Simulation summary

Formula	Symmetry	System	Method	Atomic volume [Å³ per atom]	measured
Sc2OS	R-3m	-	r2SCAN-L	14.2	-
Hf2TaN3	C2/m	-	DFT-PBEsol	11.1	-
Ba2AlNbO6	Fm-3m	uniaxial strain ε = +2% along [111]	DFT-r2SCAN	12.8	-
SrAgZnAl2	Imm2	-	PET-MAD-S 1.6 (machine-learned potential)	21.4	-
Nb3Cu2	I4/mmm	-	PET-OMat-S (machine-learned potential)	16.0	-
PdAlSn	F-43m	-	rev-vdW-DF2	19.8	-
LaGeS	P4/nmm	-	PET-MAD-S 1.6 (machine-learned potential)	24.2	-
TaNb6VSe4	I4mm	-	HSE06+D3(BJ)	16.9	-
Cu2InGaSe2Te2	C2	-	DFT-HSE06	26.3	-
Ti2PdSi2	P4/mbm	-	PET-OMat-S (machine-learned potential)	14.9	-
Ti2InSi	P4/mmm	-	PET-OMat-S (machine-learned potential)	17.0	-
Fe5CoTe6	R-3	-	PET-OMat-S (machine-learned potential)	18.9	-
Mg2In2O5	R3m	uniaxial strain ε = +1.5% along [0001]	PET-MAD-S 1.6 (machine-learned potential)	13.0	-
CdSe	P6_222	-	PET-OMat-S (machine-learned potential)	26.5	CdSe (P63mc): volume = 28.05 Å³/atom (diffraction)
Mg5Ag3	Cmmm	-	HISS	19.3	-
Sc9Hf2Zr	Immm	-1.5% uniaxial strain along [010]	DFT-r2SCAN	23.8	-